Computed values

Task: estimate the HSE06 result for rhombohedral CdAlSbTe [R3m].
Answer: theoretical electronic band gap 1.70 eV

Q: What does HSE06 give for Ag2GaAlO4 [P-3m1]?
A: The theoretical electronic band gap is 2.45 eV.

Task: estimate the r²SCAN result for orthorhombic InAlSeS2 [Cmc2_1].
Answer: theoretical electronic band gap 2.16 eV

Q: What does r2SCAN+rVV10 give for tetragonal SrRh4Sb2 [P4_2/mnm]?
A: The theoretical electronic band gap is 0.00 eV.

Task: estimate the r²SCAN result for AgZn3GaS5 [P1].
Answer: theoretical electronic band gap 2.16 eV

Task: estimate the HSE06 result for Sr2InOsO6 [P21/c].
Answer: theoretical electronic band gap 2.50 eV

Task: estimate the HSE06 result for trigonal CdZn3S4 [P3m1].
Answer: theoretical electronic band gap 2.74 eV
Measurements on Cd0.25Zn0.75S (alloy, P63mc) find a band gap of 3.2 eV (film, optical absorption).

Task: estimate the an optimally tuned hybrid with spin-orbit coupling result for Ruddlesden–Popper Ba3Zr2O7.
Answer: theoretical electronic band gap 5.33 eV